1. In6P5As [C222]: HSE06@PBE calculated E_g 1.04 eV
2. Mg4S2SeTe [No. 156]: PBE atomic volume 26.6 Å³ per atom
3. HfZrS3Se [No. 156], (0001) plane strained biaxially by +2.4%: PBE calculated E_g 0.73 eV
4. Ba2H3NO6 [No. 189]: PBEsol lowest Γ-point phonon frequency excluding acoustic modes (imaginary reported as negative) -47.36 cm⁻¹, ε_∞ (isotropic average) 2.979, zero-frequency electronic refractive index (directional average) 1.726, linear birefringence (e-ray index minus o-ray index) -0.052 [measured: size of the birefringence = 0.08 (at 589.6 nm, retardation in a polarizing microscope)]